First-principles data

NbSnO4 (space group P213) by r2SCAN -> mean atomic volume 14.7 Å3/atom
Li$_{2}$PtO$_{2}$ (space group No. 71) by PET-OMat-S (machine-learned potential) -> Tr(κ$_{L}$)/3 at 300 K 11.59 W/(m·K), average lattice thermal conductivity of the isotopically pure crystal at 300 K 11.67 W/(m·K)
Sr$_{2}$AgO$_{2}$Br (space group No. 166) by PET-MAD-S 1.6 (machine-learned potential) -> lowest Γ-point phonon frequency excluding acoustic modes (imaginary reported as negative) 54.07 cm⁻¹, Tr(κ$_{L}$)/3 at 300 K 4.487 W/(m·K), 300 K lattice thermal conductivity (LTC) transverse to the c axis 4.733 W/(m·K), c-axis lattice thermal conductivity at 300 K 3.994 W/(m·K), average lattice thermal conductivity of the isotopically pure crystal at 300 K 4.532 W/(m·K)
Bi$_{12}$SnO$_{20}$ (space group No. 197), -3.6% uniaxial deformation along [111], cell otherwise fixed by PBEsol -> theoretical E$_{gap}$ 2.13 eV [experimental value: unstrained Bi12SnO20 (I23): band gap = 2.86 eV (powder, 295 K, diffuse reflectance)]
AgGe (space group No. 63) by r2SCAN -> mass per unit volume 8.235 g cm⁻³, mean nearest-neighbour distance 2.742 Å, cell length a 2.975 Å, unit-cell edge length b 10.60 Å, lattice constant c 4.614 Å, mean Ge-site bond distance (CN = 7) 2.864 Å
BaAs$_{2}$P (space group No. 12) by PBEsol -> elastic-constant Debye temperature T$_{D}$ 238.8 K
SnSi2Ge3N8 (space group Pm) by LDA -> theoretical E$_{gap}$ 2.74 eV
GaBP$_{2}$ (space group No. 160), (10$\bar{1}$0) biaxial strain, ε = +1.5% by PBEsol -> E$_{strained}$ − E$_{unstrained}$ 5.482 meV atom⁻¹, average in-plane stress (σ$_{xx}$ + σ$_{yy}$)/2 (tensile > 0) 3.852 GPa
ZrAl$_{2}$ (space group No. 191) by HSE06 -> DOS within ~0.4 eV of E$_{F}$ 0.350 states/eV per atom, highest Γ-point phonon frequency of the simulation cell 414.4 cm⁻¹
Ta$_{2}$CrMn$_{2}$Fe (space group No. 12) by rVV10 -> magnetic moment per atom 0.54 μB/atom
Ag$_{2}$SnSb (space group No. 225) by PBEsol -> lowest Γ-point phonon frequency excluding acoustic modes (imaginary reported as negative) 71.38 cm⁻¹
AlN (space group P42/mnm), at 12 GPa by PBEsol -> mean atomic volume 10.3 Å3/atom [experimental value: AlN (P63mc) at ambient pressure: volume = 10.43 Å³/atom (diffraction)]